First-principles data

We ran PBEsol on IrPd3 (space group Pm-3m, No. 221) and found that its volume is 14.4 A^3/atom.

We ran r2SCAN+SOC on Hf3Pd4Si4 (space group Immm, No. 71) and found that its volume is 15.8 A^3/atom.

We ran PET-OMat-S+D3(BJ) (machine-learned potential) on C4H4Cl2HgN2O (space group P21/c, No. 14) (4.5 GPa) and found that its volume is 11.2 A^3/atom. Experiment gives C4H4Cl2HgN2O (P21/c) at ambient pressure a volume of 13.60 Å³/atom (295 K, diffraction).

When TiCu3 (space group Pm-3m, No. 221) is calculated with MACE-MPA-0 (machine-learned potential), the volume is 13.3 A^3/atom.